Computed values

Experiment gives unstrained Cs2MnTe2 (Ibam) a volume of 43.20 Å³/atom (diffraction). Within MACE-MPA-0 (machine-learned potential), the cesium manganese telluride Cs2MnTe2 (Ibam, #72) (uniaxial strain ∥ [010]: -1.5%) is found to have an atomic volume of 44.4 Å³ per atom.
the indium gallium phosphide In2GaP3 (P3m1, #156) was studied in GFN1-xTB (tight binding), where its atomic volume equals 24.9 Å³ per atom.
the tungsten selenide WSe3 (Pbca, #61) was studied in r²SCAN+rVV10 (remark: doubtful: it relaxed to a cell whose proportions differ from the given one's by over 8%), where its atomic volume equals 28.9 Å³ per atom.
ordered Sn2.5Ge0.5C2 (R3m, #160) was studied in DFT-PBEsol, where its atomic volume equals 18.6 Å³ per atom.
In experiments on BiTe (P-3m1), the volume is 33.94 Å³/atom (diffraction). Within GFN1-xTB (tight binding), the bismuth telluride BiTe (P-3m1, #164) is found to have an atomic volume of 30.9 Å³ per atom.
Within Stillinger-Weber (force field), ordered Cd0.75Hg0.25S (Pm, #6) is found to have an atomic volume of 24.9 Å³ per atom.
the indium gallium nitride In2GaN3 (Cm, #8) (-1.5% (010) biaxial strain) was studied in DFT-PBEsol, where its atomic volume equals 13.8 Å³ per atom.
the zirconium molybdenum ruthenium nitride ZrMoRu2N2 (P4mm, #99) (at a pressure of 6 GPa) was studied in DFT (LDA), where its atomic volume equals 12.0 Å³ per atom.
Experimentally, PbTiO3 (P4mm) at ambient pressure has a volume of 12.67 Å³/atom (158 K, diffraction). the lead titanium oxide PbTiO3 (Pm-3m, #221) (at a pressure of 5 GPa) was studied in PET-MAD-S 1.6 (machine-learned potential), where its atomic volume equals 11.9 Å³ per atom.
Within DFT-PBE, SrMnNO2 (P4/mmm) is found to have an atomic volume of 11.5 Å³ per atom.
As measured, SnO2 (P42/mnm) has a volume of 11.92 Å³/atom (diffraction). rutile SnO2 was studied in PET-MAD-S 1.6 (machine-learned potential), where its atomic volume equals 12.1 Å³ per atom.
Measurements on MnCo2Si (Fm-3m) find a volume of 11.09 Å³/atom (diffraction). Within DFT-PBEsol, Heusler MnCo2Si is found to have an atomic volume of 10.8 Å³ per atom.
ordered LiTa0.5Nb0.5O3 (R3, #146) was studied in MACE-MPA-0 (machine-learned potential), where its atomic volume equals 11.0 Å³ per atom.
Sb3AgSn (Cm, #8) was studied in DFT-PBEsol, where its atomic volume equals 24.3 Å³ per atom.
ordered Hf0.25Ti0.75C (P-43m, #215) was studied in PET-OMAD-S (machine-learned potential), where its atomic volume equals 13.5 Å³ per atom.
ordered PtPdGe0.5Si1.5 (Pm, #6) (-1.5% (001) biaxial strain) was studied in PET-OMAD-S (machine-learned potential), where its atomic volume equals 14.8 Å³ per atom.